First-principles data

intermetallic Ru4Pt2NiAl7 (P4mm), -1.6% uniaxial deformation along [110] / r2SCAN / cell parameter a: 3.001 angstrom / c-axis length: 20.56 angstrom / mass per unit volume: 9.346 g/cc / mean NN distance: 2.528 angstrom / shortest Pt–neighbor distance in the first coordination shell: 2.593 angstrom / longest center-to-vertex distance in the Pt coordination polyhedron: 3.001 angstrom
nickel monosilicide (Pmmn), -1.5% uniaxial deformation along [100] / PET-OMat-S (machine-learned potential) / elastic strain energy: 0.784 meV atom⁻¹ / uniaxial stress (tension positive): -1.504 GPa
CdSn3Te4 (P-43m), on the lattice of CdZn3Te4 / PBEsol / mean NN distance: 2.627 angstrom / ⟨dNN⟩ (Sn site, 4-fold coordination): 2.707 angstrom
Hg3S2Se (R3) / r2SCAN (remark: doubtful) / E_form: -0.20 eV/atom
cubic perovskite BaRuO3 (Pm-3m) / PBEsol / cell parameter a: 3.971 angstrom / mass per unit volume: 7.594 g/cc / mean NN distance: 2.150 angstrom / shortest Ba–neighbor distance in the first coordination shell: 2.808 angstrom / longest center-to-vertex distance in the Ba coordination polyhedron: 2.808 angstrom [lab value: a = 4.006 Å (powder X-ray diffraction)]
CdPbSeTe (R3m) / PET-MAD-S 1.6 (machine-learned potential) / G_Hill: 17.74 GPa / Young's modulus (Voigt–Reuss–Hill average): 47.34 GPa / C11: 72.12 GPa / C12: 38.98 GPa / C13: 34.46 GPa / C33: 69.73 GPa
lutetium nitride (Fm-3m) / r²SCAN+rVV10 / V/N: 13.1 Å³ per atom [lab value: volume 13.53 Å³/atom (diffraction)]
CrTiNbN3 (P-3m1), +3.6% uniaxial strain along [0001], other dimensions held / RPBE / magnetic moment: 0.39 μ_B/atom
tantalum germanide (Ta2Ge) (P-3m1) / PBE / V/N: 18.3 Å³ per atom
ordered W0.5Mo0.5 (Cmmm), under biaxial strain of +1.5% in the (010) plane / PBE / near-Fermi-level density of states (DOS, window half-width ≈ 0.2 eV): 0.550 states/eV per atom / average Fermi velocity: 7.563 10⁵ m/s / mean in-plane stress σ∥ (positive = tensile): 6.538 GPa
O7ScSi2Y (C2) / GW (G0W0 from PBEsol) / theoretical smallest valence-to-conduction band gap at the same k-point: 7.470 eV
GeI2LaLu, two-dimensional crystal, both in-plane lattice constants changed by +1.2% / PET-MAD-S 1.6+D3(BJ) (machine-learned potential) / elastic strain energy: 1.953 meV atom⁻¹ / average in-plane stress σ2D (+ tensile, − compressive): 0.802 N/m